Simulation summary

crystal	space group	case	theory	result	lab value
Sr2InNbO6	Fm-3m	-	r2SCAN	theoretical E<sub>g</sub> (direct) 4.251 eV	-
BiAgCs<sub>2</sub>F<sub>6</sub>	Fm-3m, No. 225	-	r2SCAN	theoretical electronic band gap 3.11 eV	-
TiMo7	C2/m	-3% uniaxial strain along [001]	LDA	electronic density of states near the Fermi level (within about 0.2 eV) 0.503 states/eV per atom; stress along the uniaxial loading direction (positive for tension) -9.165 GPa	-
FeNi2	Cmmm	-1.5% biaxial strain in the (100) plane	PBE	magnetic moment per atom 1.34 μB/atom	unstrained FeNi2 (alloy, Fm-3m): saturation moment per atom = 1.444 μB (2 K, SQUID)
YTi4Cu3O12	Im-3	-	PBE	volume per atom 10.4 Å3/atom	-
Co<sub>4</sub>Ge<sub>7</sub>Si	C2, No. 5	under uniaxial strain of +0.75% in the [100] direction	PET-OMat-S (machine-learned potential)	strain-induced change in total energy 0.420 meV per atom; stress along the uniaxial loading direction (positive for tension) 1.239 GPa	-
Sc<sub>2</sub>Sn<sub>2</sub>Se<sub>5</sub>	Cm, No. 8	-	HSE06	theoretical electronic band gap 1.17 eV	-
Nb<sub>2</sub>HfCN<sub>2</sub>	P3m1, No. 156	-	BLYP	volume per atom 11.9 Å3/atom	-
CuAgO<sub>2</sub>	C2/m, No. 12	-2% biaxial strain parallel to (001)	PBE+rVV10L	electronic density of states near the Fermi level (within about 0.2 eV) 0.336 states/eV per atom; average Fermi velocity 2.109 10⁵ m/s; strain-induced change in total energy 4.518 meV per atom; average in-plane stress (σ<sub>xx</sub> + σ<sub>yy</sub>)/2 (tensile > 0) -2.733 GPa	-
Cs2Mg3N2Se	P6/mmm	-	LDA	theoretical E<sub>g</sub> (direct) 0.182 eV	-
L12-ordered PtFe<sub>3</sub>	-	under uniaxial strain of +1% in the [001] direction	LDA	magnetic moment per atom 1.88 μB/atom	unstrained Fe0.75Pt0.25 (alloy, Fm-3m): saturation moment per atom = 2.2 μB (magnetization)
Cd<sub>2</sub>SSe	P3m1, No. 156	+2.25% biaxial strain parallel to (11-20)	PBE	conduction-band effective mass 0.09 m₀	-
Te<sub>2</sub>Nb<sub>2</sub>O<sub>9</sub>	Fdd2, No. 43	-	MACE-MPA-0 (machine-learned potential)	volume per atom 15.8 Å3/atom	-
Zn<sub>9</sub>Hg<sub>2</sub>Fe<sub>2</sub>	I-43m, No. 217	-	PBE	largest on-site spin moment 2.180 μB	-
Li<sub>4</sub>NaK<sub>3</sub>S<sub>4</sub>	P-43m, No. 215	-	PBE	formation enthalpy -0.99 eV/atom	-
In4GaSb5	R3m	-0.5% uniaxial strain along [11-20]	PBE	volume per atom 35.1 Å3/atom	-
Al<sub>2</sub>NP	P3m1, No. 156	-	LDA	a-axis length 3.448 Å; lattice parameter c 17.12 Å; D<sub>calc</sub> 2.796 g/cc; ⟨d<sub>NN</sub>⟩ 2.027 Å; minimum first-shell distance around N 1.865 Å; longest center-to-vertex distance in the N coordination polyhedron 2.045 Å	-
MgFeF4	Cmmm	-2.25% uniaxial strain along [001]	rSCAN	volume per atom 11.2 Å3/atom	-
NiCoGe<sub>4</sub>	R-3m, No. 166	under uniaxial strain of +1% in the [0001] direction	r2SCAN	electronic density of states near the Fermi level (within about 0.2 eV) 0.273 states/eV per atom	-
SbGaAlN<sub>3</sub>	Cc, No. 9	-	PBEsol	D<sub>calc</sub> 5.478 g/cc; ⟨d<sub>NN</sub>⟩ 1.904 Å; a-axis length 9.754 Å; cell length b 6.344 Å; lattice parameter c 5.104 Å; conventional-cell β 90.08 degrees	-
B<sub>2</sub>CS	R3m, No. 160	-2.4% biaxial strain parallel to (11-20)	PET-MAD-S 1.6 (machine-learned potential)	strain-induced change in total energy 14.59 meV per atom; average in-plane stress (σ<sub>xx</sub> + σ<sub>yy</sub>)/2 (tensile > 0) -11.38 GPa	-
Cd<sub>5</sub>Se<sub>4</sub>Te	I-4m2, No. 119	-	r²SCAN+rVV10	formation enthalpy -0.66 eV/atom	-
CuAu<sub>2</sub>Co	C2/m, No. 12	at 6 GPa	PBEsol	volume per atom 13.9 Å3/atom	-
SnCaO<sub>2</sub>	R3m, No. 160	-	PBEsol	theoretical E<sub>g</sub> (direct) 2.335 eV	-